Calculated properties

[DFT-r2SCAN] Nb8O12F [P-1], no spin: volume = 11.2 Å³ per atom
[RPA, on RPBE's structures] Ti2W2C3 [R-3m], (0001) surface, sites: 2: adsorption energy of CO in the RPA = -1.77 eV
[RPBE] Fe₇Sc₃B₂ [No. 166], (0001) surface: adsorption energy of whole N2 in RPBE = -1.38 eV
[r²SCAN+rVV10] Cs₃TeF [No. 221]: volume = 38.5 Å³ per atom
[r²SCAN+rVV10] MnSrSbF [No. 129]: energy of formation = -2.07 eV per atom
[r²SCAN, from the Fermi surface] ErNi3Al9 [R32]: mean plasma frequency = 3.35 eV
[r²SCAN+rVV10] dihafnium silicide [No. 140]: net moment = 0.00 μB per atom
[DFT-r2SCAN] HfZnGe2 [P4/nmm], (111) surface: work function = 4.45 eV
[DFT-r2SCAN] Ga₂₄Si₅CO₄₈ [No. 10], (010) surface (remark: perhaps lowered by a distortion): surface energy = 1.17 J/m²
[optB86b-vdW] PdTa₂S₆ [No. 12]: volume = 19.4 Å³ per atom [expt.: volume 19.25 Å³/atom (diffraction)]
[DFT-HSE06] HfSrBa₃O₆ [No. 167]: volume = 17.6 Å³ per atom
[DFT-r2SCAN] Ce₃GeO₈ [No. 121], (100) surface: surface energy = 1.08 J/m²
[r²SCAN+rVV10] Bi₅InHg₂ [No. 8], (021) surface (remark: perhaps lowered by a distortion): surface energy = 0.41 J/m²
[DD-RSH-CAM, as a correction to r²SCAN+rVV10] TbSeBr [Pmmn], (001) surface (remark: 4f levels left out): ionisation energy by DD-RSH-CAM = 7.51 eV, electron affinity by DD-RSH-CAM = 3.65 eV
[r²SCAN+rVV10] Zn₃Pd₂Ba [No. 191]: shear modulus = 28 GPa, Young's modulus = 74 GPa
[r²SCAN+rVV10] Sn₄AgCs₃ [No. 59]: shear modulus = 7 GPa, Young's modulus = 19 GPa
[DFT-r2SCAN] ditungsten nitride [No. 194], isolated Sc impurity: heat of solution of Sc on W's site = -0.94 eV, heat of solution of Sc on W's site at saturation = 2.46 eV, change of volume by one atom of Sc on W's site = 2.8 Å³
[the study of a defect in HSE06 (with r²SCAN+rVV10's lattice and size correction)] NbAlCl₈ [No. 63], Al-site Si (Si_Al): defect's deepest level by HSE06, from the nearer band edge = 0.96 eV, dopant donor level below the conduction-band bottom, by HSE06 = 0.96 eV
[DFT-r2SCAN] CuPt2S4 [P2/m], temperature: 300: lattice thermal conductivity in its best direction at 300 K by the Boltzmann equation in r2SCAN = 11.73 W/(m K), mean lattice thermal conductivity with one isotope of each element at 300 K by the Boltzmann equation in r2SCAN = 10.31 W/(m K), share of the heat-carrying phonons' scattering that is by four-phonon collisions at 300 K by the Boltzmann equation in r2SCAN = 11.0 %, free path beyond which half of the heat is carried at 300 K by the Boltzmann equation in r2SCAN = 117.8 nm, lattice thermal conductivity along a at 300 K by the Boltzmann equation in r2SCAN = 11.13 W/(m K), lattice thermal conductivity along b at 300 K by the Boltzmann equation in r2SCAN = 10.83 W/(m K)
[DFT-r2SCAN] CaRu2B2 [I4/mmm], interstitial C (remark: with one B atom pushed out of its site, with the framework broken): binding energy of one added C atom = -1.31 eV
[r²SCAN+rVV10] CdMg₂Te₃ [No. 9], (010) surface: ionization potential = 6.00 eV
[DFT-r2SCAN] RuMnP [No. 62]: energy of formation = -0.68 eV per atom
[DFT-r2SCAN] AgCuCdSnSe4 [I-4]: volume = 26.2 Å³ per atom
[r²SCAN+rVV10] zinc-blende gallium phosphide [No. 216]: mean electron mass = 0.34 electron masses [expt.: electron mass 0.25 m_e (n-type, cyclotron mass, B along [100], pulsed-field cyclotron resonance)]